Simulation summary

With PET-MAD-S 1.6 (machine-learned potential), we obtain for wurtzite InSb (remark: without LO-TO splitting) an ω_max(Γ) of 176 cm-1. Measurements on InSb (zincblende, F-43m) find a highest zone-centre phonon of 179.6 cm⁻¹ (300 K, polarized micro-Raman). Calculations on CuPt-ordered InP0.5As0.5 with PET-MAD-S 1.6+D3(BJ) (machine-learned potential) (remark: without LO-TO splitting) yield an ω_max(Γ) of 304 cm-1. With LDA, we obtain for MoSSe (P-6m2, No. 187) (under uniaxial strain of -1.6% in the [1-100] direction) (remark: without LO-TO splitting) an ω_max(Γ) of 467 cm-1. When MoSSe (Janus 2H-type monolayer, P3m1) is measured, the highest zone-centre phonon is 444 cm⁻¹ (monolayer, 10 K, Raman). Calculations on hcp Au with revPBE+D3(BJ) (remark: without LO-TO splitting) yield an ω_max(Γ) of 158 cm-1. Calculations on zincblende Si0.5Sn0.5 ([111] axis strained by +2%, remaining dimensions unchanged) with GFN1-xTB (tight binding) (remark: without LO-TO splitting) yield an ω_max(Γ) of 352 cm-1. Calculations on AgSrAs (P6_3/mmc, No. 194) with PBE+D3(BJ) (remark: without LO-TO splitting) yield an ω_max(Γ) of 183 cm-1. With PBEsol, we obtain for Al3Cu (C2/m, No. 12) (under uniaxial strain of +1.2% in the [100] direction) (remark: without LO-TO splitting) an ω_max(Γ) of 352 cm-1. With PET-MAD-S 1.6 (machine-learned potential), we obtain for Ge2Si (C2/m, No. 12) (biaxial ε_∥ = +1%, (001) plane) (remark: without LO-TO splitting) an ω_max(Γ) of 447 cm-1. With PBE+D3(BJ), we obtain for MgGeO2 (P4mm, No. 99) (remark: without LO-TO splitting) an ω_max(Γ) of 647 cm-1. Calculations on Sn2PbSrO6 (Pmm2, No. 25) with MACE-MPA-0 (machine-learned potential) (remark: without LO-TO splitting) yield an ω_max(Γ) of 694 cm-1. With PBEsol, we obtain for LiBr2F (P4/mmm, No. 123) (remark: without LO-TO splitting) an ω_max(Γ) of 289 cm-1. With r2SCAN+rVV10, we obtain for PtSiCSn (R3m, No. 160) (remark: without LO-TO splitting) an ω_max(Γ) of 768 cm-1. Calculations on a two-dimensional crystal of CdS with PET-OMat-S (machine-learned potential) (remark: without LO-TO splitting) yield an ω_max(Γ) of 213 cm-1. Calculations on Ga2In2P3Sb (Cm, No. 8) with PET-OMat-S (machine-learned potential) (remark: without LO-TO splitting) yield an ω_max(Γ) of 331 cm-1. Calculations on Mg2PI (R3m, No. 160) with PBE+D3(BJ) (remark: without LO-TO splitting) yield an ω_max(Γ) of 412 cm-1. Calculations on a two-dimensional crystal of PtSn2S4Se2 (+0.8% in-plane biaxial strain) with PBE (remark: without LO-TO splitting) yield an ω_max(Γ) of 310 cm-1. Calculations on Na3PSe3 (P213) with PET-OMAD-S (machine-learned potential) (remark: without LO-TO splitting) yield an ω_max(Γ) of 348 cm-1. With PET-MAD-S 1.6 (machine-learned potential), we obtain for TaSiC2 (R3m, No. 160) (remark: without LO-TO splitting) an ω_max(Γ) of 781 cm-1. Calculations on Al9RuAgIr (P4mm, No. 99) with MACE-MPA-0 (machine-learned potential) (remark: without LO-TO splitting) yield an ω_max(Γ) of 326 cm-1. With LDA, we obtain for MgPbS2 (P3m1, No. 156) (remark: without LO-TO splitting) an ω_max(Γ) of 335 cm-1. With PET-OMAD-S (machine-learned potential), we obtain for t-HfO2 (under uniaxial strain of -1% in the [001] direction) (remark: without LO-TO splitting) an ω_max(Γ) of 656 cm-1. Experiment gives unstrained HfO2 (P21/c) a highest zone-centre phonon of 773 cm⁻¹ (Raman scattering). Calculations on Sn3Ge2Si (P3m1, No. 156) with MACE-MPA-0 (machine-learned potential) (remark: without LO-TO splitting) yield an ω_max(Γ) of 303 cm-1. With PET-MAD-S 1.6 (machine-learned potential), we obtain for Al7P6As (R3m, No. 160) (remark: without LO-TO splitting) an ω_max(Γ) of 481 cm-1. Calculations on Li3Ge (Fm-3m, No. 225) with PBE (remark: without LO-TO splitting) yield an ω_max(Γ) of 385 cm-1.